{"formula": "FeB-type zirconium monosilicide", "xc": "DFT-r2SCAN", "current spin polarization (I_maj − I_min)/(I_maj + I_min) [%]": 0.00, "min. plasma freq. over all directions [eV]": 2.82, "largest principal value of the plasma frequency tensor [eV]": 2.88, "ρλ [10⁻¹⁶ Ω m²]": 31.2, "ρλ along the best axis [10⁻¹⁶ Ω m²]": 30.4, "ρ × λ (worst-case axis) [10⁻¹⁶ Ω m²]": 32.4}
{"formula": "CaMgGe2O6", "sg": "C2/c", "xc": "DFT-r2SCAN", "phononic thermal conductivity κ_ph parallel to the crystallographic a axis at 300 K from the BTE at the r2SCAN level [W/(m·K)]": 5.30, "lattice thermal conductivity along the b axis at 300 K (BTE, r2SCAN) [W/(m·K)]": 4.40, "lattice thermal conductivity κ_L in the c direction at 300 K from the phonon BTE with the r2SCAN functional [W/(m·K)]": 7.18, "Λ_50 at 300 K (phonon BTE, r2SCAN) [nm]": 26.1, "isotope-pure κ_ph at T = 300 K, averaged over directions (BTE, r2SCAN) [W/(m·K)]": 5.76, "four-phonon scattering rate of heat-carrying phonons normalized to their total rate at 300 K (Boltzmann equation, r2SCAN functional) [%]": 7.4}
{"formula": "TiTaSbO6", "sg": "P-1", "xc": "Meep, on r²SCAN with the gap of HSE06", "efficiency of one zone of a flat lens at a wavelength of 365 nm [%]": 89.7}
{"formula": "Li3Ta4O12", "sg": "P1, triclinic", "xc": "DFT-r2SCAN", "enthalpy of formation [eV/atom]": -2.82}
{"formula": "Hf(SO4)2", "sg": "Pnma", "xc": "DFT-r2SCAN", "ρ [g/cc]": 4.82, "formation energy ΔE_cp relative to the most competing phases [meV atom⁻¹]": -108, "cohesive energy [eV/atom]": 5.24}
{"formula": "kyawthuite (bismuth antimonate)", "xc": "r²SCAN, from the elastic constants", "longitudinal elastic wave velocity of the polycrystalline aggregate [km s⁻¹]": 4.72, "v_t (polycrystal) [km s⁻¹]": 2.78, "elastic Debye temperature [K]": 376}
{"formula": "stannite CuZn2InSe4", "xc": "AMSET without the carriers' screening of phonons (r²SCAN's bands fitted to HSE06's, with spin-orbit coupling)", "Fröhlich scattering fraction for holes in the impurity-free crystal at 600 K [%]": 97, "AMSET p-type PF_best/PF_worst at 600 K and the optimal doping for the best axis": 1.0, "p-type PF_max (AMSET, best axis, 600 K) [μW/(cm K²)]": 18.4, "p-type conductivity at p = 10¹⁹ cm⁻³ and 600 K (AMSET) [S/cm]": 27, "AMSET-calculated mobility at 600 K for a hole concentration of 10¹⁹ cm⁻³ [cm2/V·s]": 17}
{"formula": "MgBeTe2", "sg": "I-42d, tetragonal", "xc": "r²SCANh", "net magnetization [μ_B/atom]": 0.00}
{"formula": "NaBa3O2", "sg": "P21/m, monoclinic", "xc": "DFT-r2SCAN", "net magnetization [μ_B/atom]": 0.00}
{"formula": "K2Te3O7", "sg": "P-1, triclinic", "xc": "DFT-HSE06", "computed smallest direct band-gap energy E_g,dir [eV]": 4.26}
{"formula": "MgTa2N4", "sg": "Cmcm, orthorhombic", "xc": "DFT-HSE06", "computed smallest direct band-gap energy E_g,dir [eV]": 1.91, "computed E_gap with SO coupling [eV]": 1.32, "ρ [g/cc]": 9.50, "formation energy ΔE_cp relative to the most competing phases [meV atom⁻¹]": 100}
{"formula": "wolframite-type MgWO4", "sg": "P2/c", "xc": "HSE06, on the structure from r²SCANh, of the electrons alone, at long wavelengths", "HSE06 refractive index": 1.978, "HSE06-calculated refractive-index anisotropy Δn": 0.185, "lab value": "refractive index = 2.0478 (at 633 nm, middle principal value, prism coupler)"}
{"formula": "Cd2SeS", "sg": "P3m1, trigonal", "xc": "PBEsol, with HSE06's band energies", "percentage of n-type resistivity due to acoustic-phonon scattering, rounded to the nearest 5% [%]": 0.00, "electron transport relaxation time τ_e [fs]": 52, "μ_e (best axis, full e–ph matrix elements) [cm2/V·s]": 610, "magnitude of the Seebeck coefficient at an electron concentration of 10¹⁸ cm⁻³ in that model [μV K⁻¹]": 220, "HSE06 electron DOS effective mass [m₀]": 0.14, "ρ_acoustic/ρ_total for holes, to the nearest 5% [%]": 5}
{"formula": "La4Zn2O", "sg": "I4/mmm, tetragonal", "xc": "DFT-r2SCAN", "ratio of the second-largest to the largest principal plasma energy": 0.99, "solar absorptance of a flat surface [%]": 42, "daylight transmittance at a film thickness of 10 nm [%]": 23, "plasmonic figure of merit −ε′/ε″ at 633 nm": 0.01, "R at 633 nm [%]": 55, "reflectance difference between polarizations at 633 nm [points]": 2}
{"formula": "Ni3Mo2O8(TeO3)", "sg": "C2/m, monoclinic", "xc": "r²SCAN+U", "lowest optical phonon frequency at Γ [1/cm]": 78}
{"formula": "rubidium perrhenate", "sg": "I41/a, tetragonal", "xc": "DFT-r2SCAN", "bulk modulus [GPa]": 22, "lab value": "bulk modulus = 19.5 GPa (synchrotron powder XRD in a diamond-anvil cell)"}